Calculations on Li2TiMn3O8 (Cmc2_1) with PBE+U yield a net magnetic moment of 0.00 μB per atom.
Calculations on Li2CoMnO4 (P2/c) with PBE+U yield a net magnetic moment of 0.00 μB per atom.
Calculations on Fe2PtNi5 (Pmm2) (+3% strain along the [001] axis, no transverse cell relaxation) with PBEsol yield a net magnetic moment of 1.17 μB per atom.
With SCAN, we obtain for Mn2CoCuSb2 (R3m) a net magnetic moment of 1.34 μB per atom.
Calculations on Mn3Ni3O8 (R-3m) with PBE+U yield a net magnetic moment of 1.21 μB per atom.
With AM05, we obtain for bcc cobalt a net magnetic moment of 1.73 μB per atom. In experiments on Co (Im-3m), the saturation moment per atom is 1.41 μB (bcc).
Calculations on L10 CoNi (P4/mmm) with r2SCAN yield a net magnetic moment of 1.27 μB per atom. Experiment gives CoNi (Fm-3m) a saturation moment per atom of 1.2 μB (extrapolated to 0 K and infinite field, magnetic induction).
Calculations on CoF2 (P42/mnm) (-1.6% biaxial strain in the (001) plane) with PBEsol yield a net magnetic moment of 1.00 μB per atom.
Calculations on Fe3Co3PtNi5 (Pm) (+1.2% uniaxial strain parallel to [001]) with PBEsol yield a net magnetic moment of 1.36 μB per atom.
Calculations on gamma′-Fe4C (Pm-3m) (+1% biaxial strain in the (001) plane) with PBE yield a net magnetic moment of 1.62 μB per atom.
Calculations on NaFeO2 (C2/m) (+2.4% biaxial strain in the (100) plane, other dimensions held) with AM05 yield a net magnetic moment of 0.00 μB per atom. Experiment gives unstrained NaFeO2 (R-3m) a saturation moment per atom of 1.25 μB (in a saturating field, pulsed-field magnetization to 25 T).
Calculations on Na3Ag3FeO4 (P63mc) with PBE+U yield a net magnetic moment of 0.00 μB per atom.
With PBEsol, we obtain for iron(II) fluoride (P4_2/mnm) (+2% uniaxial strain parallel to [110]) (remark: not the ground state) a net magnetic moment of 1.33 μB per atom. Experiment gives FeF2 (amorphous) a saturation moment per atom of 1.3 μB (film, approximate; saturated at high field, below 21 K, magnetization).
With PBE, we obtain for Pt2VPdGe2Si2 (Pm) a net magnetic moment of 0.16 μB per atom.
With PBE, we obtain for Cr2AlNbSe6 (R3) a net magnetic moment of 0.41 μB per atom.
Calculations on HfVSe4 (P-3m1) with PBE+D3(BJ) yield a net magnetic moment of 0.18 μB per atom.
Calculations on Gd3PtGe2 (Pnma) with PBE+U yield a net magnetic moment of 3.70 μB per atom.
With PBE, we obtain for cubic perovskite BaRuO3 (Pm-3m) a net magnetic moment of 0.42 μB per atom. As measured, it has a saturation moment per atom of 0.16 μB (3C cubic perovskite).
Calculations on KRbCr2O3 (R-3m) (pressurized to 3 GPa) with PBE yield a net magnetic moment of 0.99 μB per atom.
Calculations on ordered EuHg0.5Cd0.5 (Fm-3m) with PBEsol yield a net magnetic moment of 3.53 μB per atom.
Calculations on EuAl2Si2 (P-3m1) (+0.5% uniaxial strain parallel to [0001]) with PBE yield a net magnetic moment of 1.37 μB per atom. In the lab, unstrained EuAl2Si2 (P-3m1) shows a saturation moment per atom of 1.4 μB (single crystal, in a saturating field, 2 K, SQUID magnetisation).
Calculations on Sr4FeV2O10 (I4/mmm) with r2SCAN yield a net magnetic moment of 0.34 μB per atom.
Calculations on FePt2Ni (P4/mmm) (pressurized to 1.5 GPa) with PBEsol yield a net magnetic moment of 1.18 μB per atom.
With WC, we obtain for LiCaTiH6 (F-43m) a net magnetic moment of 0.11 μB per atom.